Experiment gives IrO2 (P42/mnm) a volume of 10.68 Å³/atom (diffraction). PET-OMATPES (a learned potential that was trained on r2SCAN), at its own relaxed structure and not DFT's gives IrO2 (space group P4_2/mnm) a volume per atom of 11 A^3/atom.